Computed values

## SnSe$_2$, 2D slab, on the lattice of SnS2
PET-OMAD-S (machine-learned potential) results
lowest zone-centre optic mode frequency (negative when imaginary): 111.6 cm-1

## trigonal Al$_3$As$_2$Sb (P3m1)
PBEsol results
elastic constant C$_{13}$: 34.37 GPa
elastic constant C$_{33}$: 127.1 GPa
elastic constant C$_{44}$: 30.64 GPa
Voigt-Reuss-Hill Poisson ratio ν$_{VRH}$: 0.269
Vickers hardness (empirical model): 5.288 GPa
longitudinal sound velocity v$_l$ (polycrystalline): 5.316 km s⁻¹

## BaSrTi2O6 (Fm-3m), +1.2% biaxial strain in the (001) plane
MACE-MPA-0 (machine-learned potential) results
atomic volume: 12.9 Å³ per atom

## orthorhombic Al$_2$CO (Ima2)
PBE+D4 results
remark: doubtful: it includes the strain energy of another functional's geometry
energy per atom referenced to the R3m atomic arrangement: -68.60 meV/atom

## orthorhombic Gd$_2$Ru$_2$RhAl$_9$ (Cmcm)
PBE+U results
largest on-site spin moment: 6.940 Bohr magnetons

## orthorhombic PtAgCuAl (Pmmm), +0.5% uniaxial strain along [010]
PBEsol results
electronic density of states near the Fermi level (within about 0.2 eV): 0.371 states/eV per atom
average Fermi velocity: 7.073 10⁵ m/s
E(ε) − E(0): 0.028 meV/atom
uniaxial stress (+ tensile, − compressive): 0.315 GPa

## hexagonal WS$_2$ (P6$_3$/mmc), +2.4% biaxial strain in the (0001) plane
PBE+D3(BJ) results
static dielectric constant: 12.0

## orthorhombic BiNbO$_4$ (Cmmm)
MACE-MPA-0 (machine-learned potential) results
atomic volume: 14.7 Å³ per atom
experimental value: BiNbO4 (P-1): volume 13.55 Å³/atom (diffraction)

## InGaAl4N6 (P3m1), at 7.5 GPa
PBEsol results
harmonic average of the effective mass of holes over crystal directions: 0.797 m_e

## rhombohedral In$_3$GaAl$_4$O$_{12}$ (R3)
PBEsol results
unit-cell edge length a: 5.087 angstrom
lattice constant c: 26.71 angstrom
ρ$_{calc}$: 5.942 g/cm3
average nearest-neighbour interatomic distance: 1.924 angstrom

## orthorhombic LaLuAl$_2$O$_6$ (Pmma), Pmma order with 67% unlike pairs
PBE results
calculated electronic band gap: 4.25 eV

## Cd4ZnS5 (Imm2)
Stillinger-Weber (force field) results
remark: without LO-TO splitting
top zone-centre optical mode: 432 cm-1